Simulation summary

tetragonal ordered Ba0.5Ca0.5O (P4/mmm) by r2SCAN → volume per atom 18 Å^3/atom
rhombohedral PdTe (R3m) by r2SCAN+rVV10 → volume per atom 22 Å^3/atom; vs experimental value: PdTe (P63/mmc): volume = 21.17 Å³/atom (diffraction)